crystal & space group & case & theory & remark & result & measured \\
\hline
LiCdTeI & R3m & - & GGA-PBEsol & - & elastic Debye temperature 140.8 K & - \\
RhCu$_{2}$Al$_{4}$ & No. 166 & - & r²SCAN & - & volume 14.3 Å³/atom & - \\
AlVO$_{4}$ & No. 13 & - & GGA-PBEsol & - & mean electron mass 1.88 m_e & - \\
WRuAg$_{2}$ & No. 38 & - & PET-OMat-S (machine-learned potential) & - & shear modulus (Hill average) 47.38 GPa; Young's modulus (Hill average) 126.4 GPa; Poisson's ratio (Hill average) 0.334; longitudinal speed of sound in a polycrystal 3.864 km/s; transverse speed of sound in a polycrystal 1.931 km/s; elastic Debye temperature 254.1 K & - \\
Cs$_{2}$SnCl$_{4}$I$_{2}$ & No. 139 & - & PBEsol+D3(BJ)-ATM & - & bulk modulus 17 GPa & - \\
RbLaSTe & No. 160 & - & PET-MAD-S 1.6 (machine-learned potential) & - & bulk modulus 32 GPa & - \\
YScCu & P4/nmm & - & GGA-PBEsol & - & elastic constant C33 110.0 GPa; elastic constant C44 21.41 GPa; Poisson's ratio (Hill average) 0.358; longitudinal speed of sound in a polycrystal 4.356 km/s; transverse speed of sound in a polycrystal 2.047 km/s; elastic Debye temperature 245.5 K & - \\
SrSnV$_{2}$O$_{8}$ & No. 164 & (11$\bar{2}$0) in-plane biaxial strain of -4.5% & MACE-MPA-0 (machine-learned potential) & - & volume 15.4 Å³/atom & - \\
In2GaNAs2 & P3m1 & - & HSE & - & calculated band gap 0.00 eV & - \\
InGeTe$_{2}$ & No. 166 & - & optB86b-vdW & - & volume 28.5 Å³/atom & - \\
SrCu$_{3}$S$_{2}$O$_{2}$ & No. 38 & - & LDA+U & - & calculated band gap 0.00 eV & - \\
ZnHgSeTe & Cm & - & SevenNet-l3i5 (machine-learned potential) & - & volume 30.1 Å³/atom & - \\
GdIr$_{3}$Pt$_{2}$ & No. 191 & - & MACE-MPA-0 (machine-learned potential) & - & elastic constant C44 82.50 GPa; Poisson's ratio (Hill average) 0.325; longitudinal speed of sound in a polycrystal 4.340 km/s; transverse speed of sound in a polycrystal 2.209 km/s; elastic Debye temperature 281.7 K & - \\
ZnAlBO$_{4}$ & No. 82 & - & DD-r2SCANH & - & calculated smallest direct gap 8.318 eV & - \\
PbSi$_{2}$CGe$_{2}$ & No. 156 & biaxially strained by +3% in the (11$\bar{2}$0) plane, cell otherwise fixed & PET-OMat-S (machine-learned potential) & - & lowest optical phonon at the zone centre (negative if imaginary) 56.07 cm⁻¹ & - \\
AuInPd2 & P4/mmm & - & MS2 & doubtful & mean Fermi velocity 8.373 10⁵ m/s & - \\
Ti$_{3}$Zn$_{2}$In & No. 65 & - & GGA-PBEsol & without LO-TO splitting & top optical phonon 263 cm-1 & - \\
RhCu7 & P4/mmm & - & GGA-PBEsol & - & phonon-limited resistivity at 300 K 5.8 μΩ cm & - \\
MnSn4 & Fmmm & - & r²SCAN & - & net moment 0.00 μB/atom & - \\
ordered Ta$_{0.5}$Nb$_{0.5}$Pd & No. 123 & - & AM05 & - & energy of formation -0.33 eV/atom & - \\
wurtzite BP & - & biaxially strained by +2.25% in the (11$\bar{2}$0) plane, cell otherwise fixed & r²SCAN & without LO-TO splitting & top optical phonon 794 cm-1 & unstrained BP (zinc blende, F-43m): highest zone-centre phonon 794 cm⁻¹ (300 K, Raman scattering) \\
TiTe & No. 62 & in the ZrTe lattice & SevenNet-l3i5 (machine-learned potential) & - & highest zone-centre vibration of the computed cell 204.6 cm⁻¹ & - \\
NbIr$_{2}$Cu & No. 123 & - & HSE & - & elastic Debye temperature 387.0 K & - \\
Al2InP3 & P6322 & -2.4% biaxial strain in the (10-10) plane & GFN1-xTB (tight binding) & - & volume 18.4 Å³/atom & - \\
Al$_{3}$PAs$_{2}$ & No. 119 & - & SG4 & - & transverse speed of sound in a polycrystal 3.482 km/s; elastic Debye temperature 413.0 K & - \\
VAu & No. 129 & - & HISS & - & net moment 0.85 μB/atom & - \\
YCuS$_{2}$ & No. 166 & - & HSE & - & calculated smallest direct gap 3.703 eV & - \\
HgZnSeS & No. 9 & uniaxial [010] strain of +1.2% & HSE & - & lattice constant a 8.234 Å; lattice constant b 8.328 Å; lattice constant c 7.004 Å; density 6.407 g/cm³; mean distance to the nearest neighbour 2.440 Å; shortest distance from Hg to its first shell of neighbours 2.572 Å & - \\
cubic TiAl$_{3}$ & - & - & SevenNet-l3i5 (machine-learned potential) & - & volume 15.7 Å³/atom & - \\
RbAuS$_{2}$ & No. 127 & - & HSE & - & calculated smallest direct gap 2.590 eV & - \\
Ca$_{2}$Pd$_{3}$Sb & No. 166 & - & MACE-MPA-0 (machine-learned potential) & - & volume 20.5 Å³/atom & - \\
BaSr3Au4Sn2 & C2 & - & DFT-LDA & doubtful: it includes the strain energy of another functional's geometry & energy of formation -0.75 eV/atom & - \\